Computed values

With PBE, we obtain for La3ScO4Cl4 (space group I4mm) a volume of 19.1 Å³ per atom.
Calculations on ZrO2 (space group Pbcn) with PBE yield a volume of 12.6 Å³ per atom. In the lab, ZrO2 (P21/c) shows a volume of 11.88 Å³/atom (diffraction).
With PBE, we obtain for cubic ZnY (space group Pm-3m, no. 221) (lattice fixed to that of LaZn) a bulk modulus of 33 GPa. Experimentally, unstrained ZnY (Pm-3m) has a bulk modulus of 62 GPa.
With HSE06@PBE, we obtain for pyrite-type MgTe2 (space group Pa-3, no. 205) (biaxial ε∥ = -1.5%, (111) plane) a theoretical smallest direct gap of 1.743 eV.
Calculations on rhombohedral MoHfLi2O6 (space group R-3, no. 148) with LDA (remark: without LO-TO splitting) yield a highest zone-center phonon of 884 cm⁻¹.
Calculations on trigonal ZrNb2Sr3O9 (space group P-3m1, no. 164) with PBEsol yield a density of states within about 0.4 eV of the Fermi level of 0.220 states/eV per atom.
With PET-MAD-S 1.6+D3(BJ) (machine-learned potential), we obtain for Rb5PCl2 (space group P4/mmm) a volume of 44.6 Å³ per atom.
With GFN1-xTB (tight binding), we obtain for monoclinic ZrS2 (space group P21/c, no. 14) (biaxial ε∥ = +2.4%, (001) plane) (remark: doubtful) an electron effective mass of 7.42 electron masses.
With PBEsol, we obtain for tetragonal Ni3Co4Mn (space group P-4m2, no. 115) (uniaxial strain ∥ [001]: +2%, transverse dimensions constant) a theoretical band gap of 0.00 eV.
With SevenNet-l3i5 (machine-learned potential), we obtain for monoclinic AlGaO3 (space group Cm, no. 8) (+1.5% biaxial (001) strain at constant perpendicular cell length) an energy relative to the unstrained cell of 5.612 meV/atom and a mean in-plane stress, positive in tension of 5.671 GPa.
With LDA, we obtain for orthorhombic ordered Si0.5Sn0.5 (space group Pmma, no. 51) (-2% [010] uniaxial strain) an energy relative to the unstrained cell of 3.423 meV/atom and a uniaxial stress, positive in tension of -2.107 GPa.
With PBEsol, we obtain for trigonal InCoAgPd3 (space group P3m1, no. 156) a volume of 15.2 Å³ per atom.
Calculations on orthorhombic HfGe2 (space group Cmcm, no. 63) (strained +1.5% in shear between [010] and [001]) with PW91 yield a density of states within about 0.2 eV of the Fermi level of 0.245 states/eV per atom.
With LDA, we obtain for cubic In3La (space group Pm-3m, no. 221) (lattice fixed to that of LuIn3) a mean distance to the nearest neighbour of 3.159 Å and a mean distance from the La site to its 12 nearest neighbours of 3.159 Å.
With PBEsol, we obtain for rock-salt SiC (space group Fm-3m, no. 225) a density of states within about 0.2 eV of the Fermi level of 0.146 states/eV per atom and an energy relative to the P63mc structure of 661.4 meV/atom.
With PBE, we obtain for orthorhombic Al3Ru2Nb3 (space group Pmm2, no. 25) a formation energy of -0.34 eV per atom.
With r2SCAN, we obtain for HfTi3VN5 (space group Cm) (+2% biaxial strain in the (100) plane) a lattice constant a of 9.952 Å, a lattice constant b of 3.098 Å, a lattice constant c of 7.583 Å, a density of 7.280 g/cm³, a mean distance to the nearest neighbour of 2.079 Å and a shortest distance from Hf to its first shell of neighbours of 2.130 Å.
With PBEsol, we obtain for anti-NiAs-type NbN an elastic Debye temperature of 750.9 K. Experimentally, NbN (phase not stated) has a Debye temperature of 309 K.
Calculations on cubic CrZr3N4 (space group Pm-3m, no. 221) with SCAN (remark: doubtful: it includes the strain energy of another functional's geometry) yield a formation energy of -1.70 eV per atom.
Calculations on orthorhombic PdTh (space group Pnma, no. 62) with SevenNet-0 (machine-learned potential) yield a volume of 24.7 Å³ per atom. Measurements on it find a volume of 24.25 Å³/atom (diffraction).
Calculations on trigonal AlGaIn2P4 (space group P3m1, no. 156) (P3m1 ordering, 30% unlike pairs) with TASK yield a theoretical band gap of 1.64 eV. Measurements on Al0.25Ga0.25In0.5P (alloy, F-43m) find a band gap of 2.25 eV (disordered alloy, at direct-indirect crossover composition).
With SevenNet-0 (machine-learned potential), we obtain for trigonal ScInCu2O4 (space group P-3m1, no. 164) a lowest optical phonon at the zone centre (negative if imaginary) of 38.60 cm⁻¹.
Calculations on monoclinic Ti2SrBaO6 (space group Cm, no. 8) with r2SCAN (remark: doubtful) yield a hole mass (harmonic mean over directions) of 1.219 m_e.
Calculations on tetragonal In4YN5 (space group I4/m, no. 87) with LDA yield an electron effective mass of 0.10 electron masses.